Computed values

Sm2Zr2O7 [Fd-3m]; r2SCAN; incompressibility 178 GPa [experiment: bulk modulus 173 GPa (ultrasonic pulse-echo)]
half-Heusler PdMgSb [F-43m]; r2SCAN+rVV10; incompressibility 94 GPa
gallium titanium nitride GaTi4N3 [P6_3/mmc]; r2SCAN; incompressibility 217 GPa
SrMg9Al3 intermetallic [C2/m]; r2SCAN; incompressibility 44 GPa
cobalt aluminum oxide Co2AlO4 [Imma]; r2SCAN+U; incompressibility 212 GPa
copper cadmium chloride Cu2Cd3Cl8 [C2/m]; r2SCAN+rVV10; incompressibility 31 GPa
cobalt gallium germanide Co2GaGe2 [P-3m1]; PBEsol; incompressibility 155 GPa
CaZn12 [I4/mmm]; r2SCAN; incompressibility 82 GPa
WNb4In3Bi8O28 [P1]; r2SCAN; incompressibility 84 GPa
lead magnesium cadmium oxide PbMgCdO4 [Imma]; r2SCAN; incompressibility 125 GPa
VLi2SiO5 [P4/nmm]; r2SCAN; incompressibility 114 GPa [experiment: bulk modulus 99 GPa (single crystal, 295 K, high-pressure single-crystal XRD to 8.5 GPa)]
full-Heusler Pd2LiGe; r2SCAN; incompressibility 135 GPa
lithium aluminum titanium oxide LiAlTiO4 [P4_322]; r2SCAN; incompressibility 154 GPa
platinum telluride Pt3Te2 [R32]; r2SCAN; incompressibility 118 GPa
boron subarsenide (B6As); r2SCAN; incompressibility 191 GPa [experiment: bulk modulus 150 GPa (powder, 300 K, synchrotron X-ray diffraction in a diamond anvil cell)]
lanthanum tungsten nitride La2WN3 [Immm]; r2SCAN; incompressibility 157 GPa
CoNb8Mo3O32 [P1]; r2SCAN; incompressibility 128 GPa
NiRu63 intermetallic [Fmm2]; r2SCAN; incompressibility 338 GPa
cadmium platinum selenide CdPt2Se3 [P-3m1]; r2SCAN; incompressibility 68 GPa
scandium hafnium nitride Sc4HfN4 [I4/m]; r2SCAN; incompressibility 179 GPa
AcMg4Ga2 intermetallic [Cmmm]; r2SCAN; incompressibility 50 GPa
lithium gallium germanide Li4GaGe [P6/mmm]; r2SCAN; incompressibility 40 GPa
dysprosium iron silicide DyFeSi [P4/nmm]; r2SCAN; incompressibility 95 GPa
BiCo8O16P3F4 [P1]; r2SCAN+U; incompressibility 114 GPa